DFT results

1. Al4SiC4 (P63mc): QSGW calculated band gap E_g 2.71 eV [experimental value: band gap 2.4 eV (hexagonal, single crystal, UV-Vis-NIR transmittance)]
2. Th3RuTe2 (Cmcm): HSE06 calculated band gap E_g 0.00 eV
3. palmierite-type strontium orthovanadate: DD-RSH-CAM with spin-orbit coupling calculated band gap E_g 7.15 eV [experimental value: band gap 3.45 eV (powder, 295 K, UV-visible diffuse reflectance)]
4. BiIn3S6 (P21/m): r2SCAN+rVV10 calculated band gap E_g 1.87 eV
5. ZnGeTeO6 (#102): HSE06 calculated band gap E_g 2.72 eV
6. melilite-type Sr2MgGe2O7: HSE06 calculated band gap E_g 5.50 eV
7. MgZnSe2 (#31): HSE06 calculated band gap E_g 2.93 eV
8. Na2UW2O10 (#2): HSE06 calculated band gap E_g 4.11 eV
9. Ta3Fe8Ga (#156): r²SCAN calculated band gap E_g 0.00 eV
10. scandium niobate (ScNbO4) (#15): DD-r2SCANH with spin-orbit coupling calculated band gap E_g 5.50 eV [experimental value: ScNbO4 (monoclinic wolframite-type, P2/c): band gap 4.8 eV (powder, UV-vis diffuse reflectance)]
11. Zn(NO3)2·2H2O (P21/c): HSE06 calculated band gap E_g 5.45 eV
12. KCuTiTe3 (#11): HSE06 calculated band gap E_g 0.24 eV
13. In2TeSe4 (#87): HSE06 calculated band gap E_g 2.05 eV
14. LaBN2 (#2): HSE06 calculated band gap E_g 3.25 eV
15. Sr3Ga2O6 (R3c): HSE06 calculated band gap E_g 4.68 eV
16. ZnBeO2 (#33): r2SCAN+rVV10 calculated band gap E_g 3.52 eV
17. YWN3 (#15): an optimally tuned hybrid with spin-orbit coupling calculated band gap E_g 3.42 eV
18. HfPt6Sn (#123): r²SCAN calculated band gap E_g 0.00 eV
19. Cd4Te3Se (Pmm2): DD-RSH-CAM with spin-orbit coupling calculated band gap E_g 1.55 eV
20. AgCuCdSiTe4 (#82): HSE06 calculated band gap E_g 1.16 eV
21. Ti4NbC4 (#12): r²SCAN calculated band gap E_g 0.00 eV
22. In26BN27 (#216): r2SCANh calculated band gap E_g 0.47 eV
23. Bi7RhSb24Se48 (Cm): HSE06 calculated band gap E_g 0.93 eV
24. AgZnGaTe3 (#8), start: r²SCAN: GW (G₀W₀@r2SCAN) calculated band gap E_g 1.11 eV
25. Bi2SiSe4 (#166): HSE06 calculated band gap E_g 0.64 eV
26. CdSiAsP (#24): HSE06 calculated band gap E_g 1.86 eV
27. CuZn7In16O32 (P-43m): r2SCANh calculated band gap E_g 2.24 eV
28. Mn3FeGe2 (#38), spin-restricted: r2SCAN+rVV10 calculated band gap E_g 0.00 eV
29. Ba2InGaO5 (#74): HSE06 calculated band gap E_g 2.91 eV
30. TcZn15Sn16As24N8 (#1): HSE06 calculated band gap E_g 0.00 eV
31. In2GeS (#122): r2SCAN+rVV10 calculated band gap E_g 0.38 eV
32. Ba2HoSbO6 (#225): HSE06 (remark: 4f levels left out) calculated band gap E_g 5.61 eV